monoclinic BiAsTe2S [P2/m] by HSE06+D3(BJ) → theoretical band gap 0.4 eV
tetragonal CuAl3As2Te2 [P-4m2], cell parameters taken from CuGa3As2Te2 by rSCAN → theoretical band gap 1.1 eV
4H-SnS2 [P63mc], (0001) in-plane biaxial strain of +1.5% by GW (G₀W₀@PBE) → theoretical band gap 2.0 eV; vs lab value: unstrained SnS2 (4-layer polytype, P63mc): band gap 2.22 eV (optical absorption)
tetragonal HfSn3O8 [P-4m2], uniaxial strain ∥ [001]: -1.5%, transverse dimensions constant by WC → theoretical band gap 2.3 eV
rhombohedral ScInTe2 [R-3m] by HSE03 → theoretical band gap 0.0 eV
orthorhombic SbH [Aem2] by PBEsol+D3 → theoretical band gap 0.0 eV
orthorhombic CdGeAsP [I212121] by SCAN → theoretical band gap 0.5 eV
triclinic Nb2O2IBr3 [P1] by PBEsol+DMFT → theoretical band gap 0.7 eV